First-principles data

formula, symmetry, experiment, theory, calculated energy gap [eV]
Ag16Cu8P8TeS31, "P1, #1", -, r2SCANh, 2.06
W2Si, "I4/mcm, #140", -, DFT-r2SCAN, 0.00
AlAsS3, "C2/m, #12", -, DFT-HSE06, 1.88
BaCu2GeS4, "P3121, #152", band gap = 2.49 eV (UV-vis diffuse reflectance), r2SCAN+rVV10, 1.49